Calculated properties

| Crystal | Space group | Case | Functional | Remark | Result | measured |
|---|---|---|---|---|---|---|
| La₂VN₃ | Immm, No. 71 | - | r2SCAN meta-GGA | - | cell volume per atom 15.3 A^3/atom | - |
| In₂Ge₃Sb₂ | Pc, No. 7 | - | HSE06+D3 | - | cell volume per atom 28.4 A^3/atom | - |
| Ni₂Pd₅Sb(112) slab | I4/mmm, No. 139 | - | r2SCAN meta-GGA | - | electron work function 4.53 eV | - |
| L12 Ni₃Sn | - | temperature: 300 | Boltzmann equation in r2SCAN | without scattering by electrons; metallic, and in good metals electrons carry most of the heat; the lattice part leaves out scattering by electrons, so may be too high | average κ_L at 300 K (BTE, r2SCAN) 10.86 W/mK; worst-direction phonon thermal conductivity k_ph at 300 K (Boltzmann transport, r2SCAN) 10.86 W/mK; max-to-min anisotropy ratio of the phonon thermal conductivity at 300 K from r²SCAN BTE calculations 1.00 | - |
| Y₂Zr₂O₂N₂I₃F | Pmmn, No. 59 | - | HSE06 hybrid DFT | - | computed smallest direct gap 2.43 eV; computed electronic band gap E_g with SOC included 2.18 eV | - |
| SrI₂ | P3̄m1, No. 164 | - | r2SCAN+rVV10 | - | cell volume per atom 45.2 A^3/atom | SrI2 (Pbca): volume = 41.45 Å³/atom (diffraction) |
| CrTiO₄ | Cc, No. 9 | - | r2SCAN+U | - | mass density 4.61 g cm⁻³; energy relative to competing phases 61 meV atom⁻¹ | - |
| Pt₂Au₂IrO₅ | Pmn2₁, No. 31 | - | r2SCAN meta-GGA | - | cell volume per atom 12.5 A^3/atom | - |